Computed values

DFT-PBE run on Au5Sn in R32, neutral Sn-on-Au antisite (next to 9 Au and 3 Sn), 24-atom cell finished: mean radial shift ⟨Δr⟩ of the defect's first neighbours (negative if inward) = 0.041 Å, maximum host-atom displacement Δr_max = 0.171 Å
DFT-PBEsol run on cubic GaLi2Rh in #216 finished: electronic density of states near the Fermi level (within about 0.2 eV) = 0.330 states/eV per atom, Fermi velocity averaged over the Fermi surface = 7.793 10⁵ m/s
DFT-PBEsol run on beta-N4Si3, point defect C_N (site 2 of 2), 12.5% C finished: a-axis length = 7.654 Å, length of lattice vector c = 2.949 Å, ⟨dNN⟩ (dopant site, 3-fold coordination) = 1.799 Å, ΔV_atom/V_atom = 2.654 %
PET-OMat-S (machine-learned potential) run on tetragonal BS4V in #82, point defect Mo_V, 1 in 5 finished: substitutional energy = 0.6 eV
DFT-PBE run on tetragonal ordered SrHf0.5Zr0.5S3 in #87 (remark: doubtful) finished: harmonic mean of the directional hole effective masses = 0.305 m₀
PBE+D3(BJ) run on trigonal Ga12S5Se6Te in #157 finished: harmonic mean of the directional hole effective masses = 0.283 m₀, energy of mixing ΔE_mix (reference states: Ga2TeSe and Ga2SSe, both in space group P-6m2) = -1.522 meV atom⁻¹
vdW-DF-cx run on trigonal Au3CoCu2Sn6(10-10) slab in #164, 7.2 Å film finished: E_vac − EF = 4.2 eV
HSEsol run on tetragonal Si2Sn(100) slab in #141, 8.2 Å film, hydrogen-capped finished: VBM depth below vacuum = 4.8 eV
DFT-PBEsol run on monoclinic ordered GeS0.5Te0.5 in #6, point defect Bi_Te, under -1% of biaxial strain in the (001) plane (on the ordered crystal's own axes), 1 in 8 finished: a-axis length = 4.133 Å, unit cell dimension b = 3.924 Å, length of lattice vector c = 5.809 Å, ⟨dNN⟩ (dopant site, 6-fold coordination) = 2.903 Å, ΔV_atom/V_atom = 0.107 %
PW91 run on Hf2S2Se4Zr, point defect Sc_Hf (next to 1 S and 5 Se) in a sheet, 1 in 6 finished: calculated widest DOS gap near the Fermi level EF = 0.492 eV, calculated E_gap (HOMO-LUMO) = 0.000 eV
DFT-r2SCAN run on cubic BaMg2Tl in #225, point defect Sn_Tl, 1 in 8 finished: a-axis length = 7.703 Å, ⟨dNN⟩ (dopant site, 8-fold coordination) = 3.364 Å, ΔV_atom/V_atom = -0.433 %
PET-OMat-S (machine-learned potential) run on Mg2HgZn2Te5 in R3m finished: E_f = -0.6 eV/atom
DFT-PBE run on monoclinic ordered Na2Si0.5Ge0.5O3 in #8 finished: electron effective mass m* = 0.46 m₀
DFT-PBEsol run on O2Zr, (001) film, about 8 Å thick, with Ge for the outermost Zr finished: mean nearest-neighbour distance = 1.896 Å, vertical distance between the top and bottom atoms = 6.227 Å, shortest interatomic distance between a substituted site and the remainder of the film = 1.767 Å
DFT-PBE run on rock-salt NSc finished: a-axis length = 4.518 Å; vs experiment: a = 4.44 Å (diffraction)
HSE06@PBE run on orthorhombic Ge2IN in #31 finished: calculated lowest direct band-gap energy E_dir = 1.425 eV